Crystal  Symmetry  Method  Result  measured
Al7Ge2P7  R3m  hybrid DFT (HSE06)  computed energy band gap 0.9 eV  -
BaCdSiTe4  #125  r2SCAN+rVV10  net spin moment 0.0 μB per atom  -
yttrium iodide (YI3)  #148  r2SCAN+rVV10  net spin moment 0.0 μB per atom  -
ZnIn2Te4  I-4  r2SCAN+rVV10  crystallographic density Dx 5.72 g/cc; formation energy with respect to competing phases -17 meV atom⁻¹; crystal binding energy relative to isolated atoms 2.90 eV/atom  density = 5.82 g/cm³ (direct experimental density, not x-ray)
Re5RuN2  P2/m  DFT (r2SCAN)  bulk elastic modulus 397 GPa  -
TlNbF6  R-3  hybrid DFT (HSE06)  computed energy band gap 5.0 eV  -
AsKNb2S2  #187  r2SCAN+rVV10  ΔHf -1.2 eV/atom  -
Mg7Ni5O15Zn3  #1  hybrid DFT (HSE06)  computed energy band gap 4.6 eV  -
AlDy4Ir  #216  DFT (r2SCAN)  shear modulus G 33 GPa; Young's modulus 87 GPa  -
ScFe2Co4Pt9  P4/mmm  DFT (r2SCAN)  computed energy band gap 0.0 eV  -
Mo6O16Tl2Zn3  #166  DFT (r2SCAN)  shear modulus G 36 GPa; Young's modulus 88 GPa  -
HfO4Pb2  #135  hybrid DFT (HSE06)  computed minimum direct band gap 3.34 eV  -
zinc-blende cobalt(II) oxide  -  r2SCAN+U+rVV10  maximum local magnetic moment 2.43 μB; saturation magnetisation μ_0M_s 0.00 T; E(lowest non-FM order) − E(FM) -95.2 meV per magnetic atom  CoO (Fm-3m): ordered moment = 3.864 μB (for Co, 100 K, neutron powder diffraction)
HgNiPd5RuSc8  #129  DFT (r2SCAN)  net spin moment 0.0 μB per atom  -
AuBi4O28RhSn6Y4  #3  r2SCANh  computed band gap with SOC 1.43 eV; crystallographic density Dx 7.70 g/cc; formation energy with respect to competing phases 31 meV atom⁻¹  -
Li2Ag8Be5Ge4SiS20  C2  hybrid DFT (HSE06)  ΔHf -0.7 eV/atom  -